t-zirconium dioxide (shear strain of +3% between the [001] and [100] directions) was studied in GGA-PBE (remark: without LO-TO splitting), where its highest zone-center phonon frequency equals 624 cm⁻¹. In experiments on unstrained ZrO2 (tetragonal, P42/nmc), the highest zone-centre phonon is 648 cm⁻¹ (powder, Raman spectroscopy).

Within PET-MAD-S 1.6 (machine-learned potential), CPb3 (P-4m2, #115) (remark: without LO-TO splitting) is found to have a highest zone-center phonon frequency of 479 cm⁻¹.

WC-type MoN (P-6m2) (-2% biaxial strain in the (10-10) plane) was studied in GGA-PBEsol (remark: without LO-TO splitting), where its highest zone-center phonon frequency equals 545 cm⁻¹.

InAuSb2 (R3m, #160) was studied in PET-MAD-S 1.6 (machine-learned potential) (remark: without LO-TO splitting), where its highest zone-center phonon frequency equals 166 cm⁻¹.